First-principles data

According to HSE, Ba3Sr2SnS6 (C2) (remark: doubtful) has a hole eff. mass (directional harmonic avg.) of 1.257 m₀.

According to GFN1-xTB (tight binding), GeSi5C5Sn (P3m1) (at 10 GPa) has a minimum optical phonon frequency ω_min at the Γ point (imaginary modes negative) of 64.65 1/cm.

According to r²SCAN, Ga2Sb (P63/mmc) (+1.2% uniaxial strain along [0001]) has a DOS within ~0.2 eV of E_F of 0.366 states/eV per atom and a stress along the uniaxial loading direction (positive for tension) of 0.780 GPa.

At the PET-MAD-S 1.6 (machine-learned potential) level, LiY2Ag (P4/mmm) (remark: without LO-TO splitting) shows a highest optical phonon frequency at Γ of 339 1/cm.

At the rigid-ion Morse (force field) level, Mg4SnSiO8 (F-43m) shows a polycrystalline longitudinal elastic wave velocity v_l of 7.430 km s⁻¹, a v_t (polycrystal) of 3.749 km s⁻¹ and a Debye characteristic temperature from elastic data of 566.6 K.

At the vdW-DF level, ordered Al0.8Ga0.2N (R-3m) (remark: doubtful: it includes the strain energy of another functional's geometry) shows a ΔH_f of -1.1 eV atom⁻¹.

At the r²SCAN level, CdHg3Te2Se2 (C2) shows a mean nearest-neighbour (NN) distance of selenium for a coordination number of 4 of 2.688 Å and a mean nearest-neighbour (NN) distance of tellurium for a coordination number of 4 of 2.832 Å.

At the GGA-PBEsol level, LiY2C3O9F (P-6m2) shows a Debye characteristic temperature from elastic data of 526.6 K.

At the PET-OMat-S (machine-learned potential) level, Sn7Ge (Cm) shows a volume per atom of 35 Å³ per atom.

At the vdW-DF3-opt2 level, MgGa (R-3m) shows a volume per atom of 19 Å³ per atom. In the lab, MgGa (I41/a) shows a volume of 19.16 Å³/atom (diffraction).

At the revTPSS level, Ge4SSeTe2 (R3m) (remark: doubtful: it includes the strain energy of another functional's geometry) shows a ΔH_f of -0.2 eV atom⁻¹.

At the r2SCAN+D3(BJ) level, Mo (Im-3m) (-1.6% biaxial strain in the (110) plane) shows a DOS within ~0.2 eV of E_F of 0.569 states/eV per atom, a ⟨v_F⟩ of 8.524 10⁵ m/s, an orientationally averaged unscreened plasma frequency of 9.001 eV, a direction-averaged ρλ of 5.960 10⁻¹⁶ Ω m², an energy relative to the unstrained structure of 12.86 meV/atom and an average in-plane stress (σ_xx + σ_yy)/2 (tensile > 0) of -8.570 GPa. In experiments on Mo (Im-3m), the product of resistivity and mean free path is 7.7 10⁻¹⁶ Ω m² (film, 295 K, by Fuchs' model, Fuchs-Sondheimer fit of resistivity against thickness). In experiments on unstrained Mo (Im-3m), the plasma energy is 7.2 eV (295 K, Drude fit).

At the GGA-PBEsol level, Cu2Al2SSe3 (C2) shows a calculated bandgap energy of 1.1 eV.

At the WC level, Y3Rh2Ag (P4/mmm) (+1.5% biaxial strain in the (001) plane) shows a calculated bandgap energy of 0.0 eV.

According to evGW0@r2SCAN, orthorhombic KNbO3 (+3.38% shear strain between [001] and [100]) has a calculated bandgap energy of 3.8 eV.

According to GGA-PBEsol, AgCu2Sn (I-4m2) has a bulk modulus K of 118 GPa.